With r2SCAN, we obtain for ordered Mg0.25Cd0.5Hg0.25Te in I-42m, no. 121 a hole mass (harmonic mean over directions) of 0.236 m_e.

Calculations on YCrSi in P4/nmm, no. 129 with HSE06 (remark: not the ground state; doubtful) yield a density of states within about 0.2 eV of the Fermi level of 0.813 states/eV per atom, an elastic constant C11 of 105.1 GPa, an elastic constant C12 of 168.6 GPa, an elastic constant C13 of 66.02 GPa, an elastic constant C33 of 158.4 GPa and an elastic constant C44 of 70.09 GPa.

Calculations on GaB2P2Sb in P3m1, no. 156 with SevenNet-l3i5 (machine-learned potential) (remark: without LO-TO splitting) yield a top optical phonon of 646 cm⁻¹.

Calculations on SrCaLa2Rh in P4/mmm with r2SCAN yield a resistivity times mean free path, ρλ (along c) of 36.41 10⁻¹⁶ Ω m².

Calculations on GaAl2N3 in P3m1, no. 156 with PBEsol yield a computed band gap of 2.95 eV. When GaAl2N3 (alloy, P63mc) is measured, the band gap is 4.87 eV (film, optical transmittance and reflectance).

With PBEsol, we obtain for HfZr2VN4 in Pmmm, no. 47 a bulk modulus of 255 GPa.

With PBEsol, we obtain for NaRhS2 in P-3m1 (+2% uniaxial strain along [11-20]) (remark: doubtful) a static permittivity of 14.0.

With PBEsol, we obtain for VOsSb in F-43m, no. 216 a bulk modulus of 195 GPa.

Calculations on ordered In0.2Al0.8P0.4As0.6 in R3m, no. 160 with PET-OMat-S (machine-learned potential) yield a bulk modulus of 67 GPa.

With r2SCAN, we obtain for Heusler FeCo2Ga (uniaxial ε_[111] = +1.5%, ε⊥ = 0) a mean distance to the nearest neighbour of 2.460 Å, a shortest distance from Fe to its first shell of neighbours of 2.459 Å and a longest distance from Fe to its first shell of neighbours of 2.494 Å.

Calculations on As4Se4IBr3 in Cm with LDA yield a mean electron mass of 0.22 electron masses.

Calculations on TaIr5 in Cmmm, no. 65 with HSE06 yield a lowest optical phonon at the zone centre (negative if imaginary) of 116.2 cm⁻¹.

With HSE06, we obtain for HgAt in F-43m (on the lattice of AgAt) a computed band gap of 0.00 eV.

Calculations on ordered Ag2Si0.5Ge0.5Se3 in Cm, no. 8 with r2SCAN yield a mean distance from the Se site to its first shell of neighbours of 2.470 Å.

With HSE06, we obtain for Ca4GeS5 in I4 (at 2 GPa) a computed smallest direct gap of 3.193 eV.

Calculations on NaCl2F in P4/mmm with r2SCAN (remark: doubtful: two programs disagree under PBEsol) yield a static permittivity of 8.2.

With r2SCAN-L, we obtain for GeClBr in C2/m, no. 12 (under 1 GPa pressure) a computed smallest direct gap of 2.559 eV.

With PET-OMat-S (machine-learned potential), we obtain for TaMo2 in P4/mmm, no. 123 (remark: without LO-TO splitting) a top optical phonon of 249 cm⁻¹.

With SevenNet-l3i5 (machine-learned potential), we obtain for La2Ru3Co in R-3m, no. 166 an energy of formation of -0.12 eV per atom.

With MACE-MPA-0 (machine-learned potential), we obtain for V2Nb2CN3 in Amm2, no. 38 an energy of formation of -0.75 eV per atom.

Calculations on AuInSn in Pmn21 with r2SCAN yield a density of states within about 0.4 eV of the Fermi level of 0.395 states/eV per atom, a Drude plasma energy (mean over directions) of 6.051 eV and a resistivity times mean free path, ρλ (mean over directions) of 12.92 10⁻¹⁶ Ω m².

With rVV10, we obtain for NiCuS2 in P-4m2, no. 115 an elastic constant C33 of 41.69 GPa, an elastic constant C44 of 6.06 GPa, a highest zone-centre vibration of the computed cell of 286.4 cm⁻¹ and a Poisson's ratio (Hill average) of 0.339.

With r2SCAN, we obtain for VAg4 in C2/m, no. 12 a net moment of 0.00 μB per atom.

With HSE06, we obtain for LaLi4Ag2 in I4/mmm, no. 139 (lattice parameters set to LaPd4Ag2 values) a computed band gap of 0.00 eV.